DFT results

PtZrSe$_4$ (P2/m, no. 10) (under an applied pressure of 1.5 GPa) was studied in GFN1-xTB (tight binding) (remark: doubtful: it relaxed to a cell whose proportions differ from the given one's by over 8%), where its volume equals 21 Å³/atom.
Mn$_2$CaPAs (P3m1, no. 156) (under an applied pressure of 8 GPa) was studied in DFT-PBE, where its volume equals 18 Å³/atom.
Within PET-OMAD-S+D3(BJ) (machine-learned potential), In$_2$Sc$_3$N$_5$ (R$\bar{3}$m, no. 166) is found to have a volume of 11 Å³/atom.
Within DFT-PBEsol, ZnNiLa$_2$Sb$_4$ (P$\bar{4}$m2, no. 115) is found to have a volume of 24 Å³/atom.
wurtzite zinc sulfide (P6$_3$mc, no. 186) (-1.2% equibiaxial strain in (11$\bar{2}$0)) was studied in revPBE, where its volume equals 20 Å³/atom. In the lab, unstrained ZnS (P63mc) shows a volume of 19.81 Å³/atom (diffraction).
AlBiO$_3$ (R32, no. 155) was studied in DFT-PBE, where its volume equals 13 Å³/atom.
LaLuAl2O6 (I-42m) was studied in DFT-PBEsol, where its volume equals 10 Å³/atom.
Within WC, SnNiAg$_2$ (F$\bar{4}$3m, no. 216) (uniaxial [001] strain of -0.5%) is found to have a volume of 17 Å³/atom.
Within rev-vdW-DF2, 1T-TiSe2 (P-3m1) (-0.8% biaxial strain in the (0001) plane) is found to have a volume of 21 Å³/atom. As measured, unstrained TiSe2 (P-3m1) has a volume of 21.60 Å³/atom (diffraction).
Within PET-OMat-S (machine-learned potential), GaNbC2 (P63mc) is found to have a volume of 14 Å³/atom.
Within PET-OMAD-S (machine-learned potential), cubic LaAlO3 (Pm-3m) (+1% uniaxial strain along [110]) is found to have a volume of 11 Å³/atom. Measurements on unstrained LaAlO3 (Pm-3m) find a volume of 11.11 Å³/atom (diffraction).
Within DFT-PBE, Sr2TiZnO6 (P4/mmm) is found to have a volume of 13 Å³/atom.
Within PBE+D3(BJ), VW$_3$S$_8$ (P$\bar{6}$m2, no. 187) (-0.75% equibiaxial strain in (0001)) is found to have a volume of 17 Å³/atom.
Within DFT (LDA), Tl2SbBi (P4/mmm) (+1% uniaxial strain along [001]) is found to have a volume of 29 Å³/atom.
Within EDIP (force field), 14H-silicon carbide (P3m1, no. 156) (uniaxial [1$\bar{1}$00] strain of +0.8%) is found to have a volume of 10 Å³/atom. Measurements on unstrained SiC (P3m1) find a volume of 10.35 Å³/atom (diffraction).
Within PET-OMat-S (machine-learned potential), GeC (Pm) (-0.5% uniaxial strain along [100]) is found to have a volume of 13 Å³/atom.
Within PET-OMAD-S (machine-learned potential), In4GaAlN6 (P3m1, trigonal) is found to have a volume of 14 Å³/atom.
Within MACE-MPA-0 (machine-learned potential), Zr5NbC3N3 (P3m1) is found to have a volume of 12 Å³/atom.
Within SevenNet-l3i5 (machine-learned potential), ZnMgAl$_4$O$_8$ (F$\bar{4}$3m, no. 216) (+1% equibiaxial strain in (111)) is found to have a volume of 10 Å³/atom.
PbHfSi$_2$O$_8$ (Pmmm, no. 47) was studied in DFT-PBE, where its volume equals 11 Å³/atom.
Within DFT-PBEsol, RuZrSr$_2$O$_6$ (P4/mmm, no. 123) (remark: not the ground state) is found to have a volume of 13 Å³/atom.
Within GFN1-xTB (tight binding), CSi9 (I-4) is found to have a volume of 19 Å³/atom.
CZTSe (I$\bar{4}$2m, no. 121) (-1.6% equibiaxial strain in (001)) was studied in SevenNet-0 (machine-learned potential), where its volume equals 24 Å³/atom. As measured, unstrained Cu2ZnSnSe4 (I-42m) has a volume of 22.93 Å³/atom (diffraction).
TcCo$_2$O$_4$ (Imma, no. 74) was studied in PBE+U, where its volume equals 11 Å³/atom.
Ni$_7$Ge$_2$Si$_2$ (P3m1, no. 156) was studied in SevenNet-l3i5 (machine-learned potential), where its volume equals 12 Å³/atom.
Within GFN1-xTB (tight binding), W$_3$NbSe$_8$ (Imm2, no. 44) (uniaxial [001] strain of -1.5%) is found to have a volume of 18 Å³/atom.
Within PET-OMAD-S (machine-learned potential), PbCd4Se5 (Imm2) (+0.75% biaxial strain in the (010) plane) is found to have a volume of 30 Å³/atom.
Within PBE+U, PbNi$_3$Cs$_2$F$_{12}$ (R$\bar{3}$m, no. 166) is found to have a volume of 17 Å³/atom.
Within MACE-MPA-0 (machine-learned potential), CaPbSn2O6 (Pmm2) is found to have a volume of 14 Å³/atom.
wakefieldite (cerium vanadate) (+0.8% equibiaxial strain in (100)) was studied in DFT-PBE, where its volume equals 15 Å³/atom. In the lab, unstrained CeVO4 (I41/amd) shows a volume of 14.62 Å³/atom (diffraction).
Ta$_3$Cr$_2$HfN$_6$ (Pmm2, no. 25) was studied in DFT-PBE, where its volume equals 10 Å³/atom.
SnSi$_2$GeO$_8$ (P1, no. 1) was studied in CHGNet 0.3.0+D3(BJ) (machine-learned potential), where its volume equals 14 Å³/atom.